First-principles data

B4C (Cc); DFT (r2SCAN); volume 7.2 Å³/atom
ScSi (Fm-3m); DFT (r2SCAN); volume 20.4 Å³/atom
NTi3 (P6_222, #180); DFT (r2SCAN); volume 13.8 Å³/atom
CRuW2 (Amm2, #38); DFT (r2SCAN); volume 12.7 Å³/atom
Hf2Te5 (P-3m1); r²SCAN+rVV10; volume 31.3 Å³/atom
As3AuTh4 (Pm-3m, #221); r²SCAN+rVV10; volume 27.3 Å³/atom
PrH3 (C2/m); DFT (r2SCAN); volume 10.5 Å³/atom
sodium pentasulfide (Pnma, #62); hybrid DFT (HSE06); volume 25.3 Å³/atom; vs observed: volume = 23.19 Å³/atom (diffraction)